Calculated properties

* CuAlSe<sub>2</sub> (P4<sub>2</sub>/m, tetragonal), (101) surface plane, 12.5 Å thin film: HSE computed band gap 3.52 eV [observed: bulk CuAlSe2 (I-42d): band gap = 2.67 eV (295 K)]
* Si<sub>8</sub>P<sub>7</sub>N (Cm, monoclinic): r2SCAN0 median photon energy hν for optical transitions 5.697 eV
* YTi<sub>3</sub>Pd<sub>12</sub> (P4/mmm, tetragonal), neutral Pd<sub>Ti</sub> center (site 1 of 2), simulation box of 32 atoms: r²SCAN density of states N(E) averaged over approximately E<sub>F</sub> ± 0.4 eV 0.552 states/eV per atom
* Cs<sub>2</sub>Ni<sub>3</sub>S<sub>4</sub> (Fmmm, orthorhombic), (110) surface plane, 5.0 Å thin film: r²SCAN largest on-site spin moment 0.809 μ_B
* In5P3As2 (C2): EV93 (remark: doubtful) average ε<sub>∞</sub> 10.59, polarization-averaged long-wavelength refractive index 3.255
* Fe<sub>3</sub>Si (Fm-3m, cubic), Mo<sub>Fe</sub> center (next to 4 Fe and 4 Si), 8.33% Mo substitution: r²SCAN density of states N(E) averaged over approximately E<sub>F</sub> ± 0.4 eV 0.736 states/eV per atom, spin polarization ratio near the Fermi energy -20.80 %, net spin magnetic moment per cell 23.13 μ_B, largest on-site spin moment 2.502 μ_B
* CmAs (Fm-3m, cubic), (001) surface plane, 11.6 Å thin film: HSE computed band gap 0.00 eV
* WMo2S3Se3 (P3m1): GW (G₀W₀@PBEsol) computed widest gap in the density of states around E<sub>F</sub> 1.167 eV, computed energy gap between occupied and unoccupied states 1.167 eV
* K2GeF6 (Fm-3m), (110) surface, 11.6 Å film: LDA CBM depth below vacuum 2.76 eV
* Be<sub>3</sub>Nb (R-3m, rhombohedral), neutral v<sub>Be</sub> center (site 3 of 3), 48-site supercell, μ_Nb at the Nb-rich limit: r2SCAN+D3(BJ)-ATM ΔE<sub>f</sub> 2.53 eV
* ScRuGa (P-62m, hexagonal), neutral v<sub>Ga</sub> center (next to 3 Ru and 6 Sc), simulation box of 27 atoms: HISS density of states N(E) averaged over approximately E<sub>F</sub> ± 0.4 eV 0.306 states/eV per atom
* Sr<sub>4</sub>Te<sub>3</sub> (R-3m, rhombohedral): mBEEF (remark: doubtful: it includes the strain energy of another functional's geometry) ΔE<sub>f</sub> -1.64 eV per atom
* NiTe (I4/m, tetragonal): r²SCAN atomic volume 20.0 Å³/atom [observed: NiTe (P63/mmc): volume = 18.15 Å³/atom (diffraction)]
* high-pressure UO<sub>3</sub>, (100) surface plane, 5.2 Å thin film: HLE16 computed band gap 1.55 eV [observed: bulk UO3 (phase not stated): band gap = 2.3 eV]
* LaAuAgGe<sub>2</sub> (I-4m2, tetragonal), (100) surface plane, 4.4 Å thin film: MS-B86bl E<sub>vac</sub> − E<sub>F</sub> 3.74 eV
* TiW<sub>2</sub>Mn (F-43m, cubic), Cr<sub>Mn</sub> center, 1 of 8 replaced: HSE (remark: doubtful: it includes the strain energy of another functional's geometry) substitution energy -0.40 eV
* NbW<sub>2</sub>S<sub>5</sub>Te, neutral v<sub>S</sub> center (site 4 of 5) in a sheet, simulation box of 27 atoms: TASK (remark: doubtful) E<sub>vac</sub> − E<sub>F</sub> 4.78 eV
* CuGePSe (R3m, rhombohedral), neutral P<sub>Se</sub> center, simulation box of 28 atoms: HSEsol density of states N(E) averaged over approximately E<sub>F</sub> ± 0.4 eV 0.152 states/eV per atom
* CoCu (R-3m): MEAM (force field) atomic volume 11.5 Å³/atom
* Sr<sub>3</sub>Mn<sub>2</sub>FeO<sub>9</sub> (P3m1, trigonal), neutral v<sub>Mn</sub> center (site 1 of 2), 45-atom cell, chemical potentials of the pure elements: r2SCAN+rVV10 (remark: doubtful: it includes the strain energy of another functional's geometry) ΔE<sub>f</sub> 7.71 eV
* WPd3 (I4/mmm), (100) surface, 7.7 Å film: HSE E<sub>vac</sub> − E<sub>F</sub> 4.97 eV
* VMoMnFeAl (R3m, rhombohedral), (11-20) surface plane, 4.1 Å thin film: r²SCAN E<sub>vac</sub> − E<sub>F</sub> 4.67 eV
* W<sub>2</sub>Mo<sub>13</sub> (P-1, triclinic), (100) surface plane, 10.2 Å thin film: r²SCAN density of states N(E) averaged over approximately E<sub>F</sub> ± 0.2 eV 0.708 states/eV per atom
* CdSn<sub>3</sub>Se<sub>4</sub> (P4/mmm, tetragonal): PET-MAD-S 1.6 (machine-learned potential) ΔE<sub>f</sub> -0.47 eV per atom
* CdO (Pmmn, orthorhombic), neutral v<sub>Cd</sub> center (site 1 of 2), simulation box of 24 atoms: AM05 net spin magnetic moment per cell 2 μ_B, largest on-site spin moment 0.411 μ_B
* LaPd4In2 (I4/mmm): GGA-PBEsol frequency of the lowest Γ-point optical mode (negative values denote imaginary frequencies) 68.36 cm-1
* UO<sub>2</sub>F<sub>2</sub> (R-3m, rhombohedral), free-standing 2D crystal, 4 monolayers: CHGNet 0.3.0+D3(BJ) (machine-learned potential) cleaving energy 0.13 J m-2
* α′-Ag3In (Pm-3m), Pd substituting for In, 1 in 8: SG4 (remark: doubtful) substitution energy -0.07 eV
* ordered Mg<sub>0.5</sub>Cd<sub>0.5</sub>S<sub>0.75</sub>Se<sub>0.25</sub> (Cm, monoclinic), neutral v<sub>Mg</sub> center (next to 3 S and 1 Se), 32-atom cell, chemical potentials of the pure elements: HSE (remark: doubtful: it includes the strain energy of another functional's geometry) ΔE<sub>f</sub> 5.92 eV
* Pt2AuZn7 (P3m1), Co substituting for Pt (8-fold site), 1 in 6: HSE density of states N(E) averaged over approximately E<sub>F</sub> ± 0.4 eV 0.288 states/eV per atom
* Cs<sub>3</sub>H<sub>2</sub>F (I4/mmm, tetragonal), (100) surface plane, 6.5 Å thin film: HSEsol CBM depth below vacuum 0.81 eV
* SrZnO<sub>2</sub> (P3<sub>1</sub>21, trigonal): rigid-ion Morse (force field) Voigt–Reuss–Hill shear modulus 25.77 GPa, modulus of elasticity (Hill average) 70.34 GPa, single-crystal elastic constant C11 131.8 GPa, single-crystal elastic constant C12 82.44 GPa, single-crystal elastic constant C13 64.49 GPa, single-crystal elastic constant C33 104.6 GPa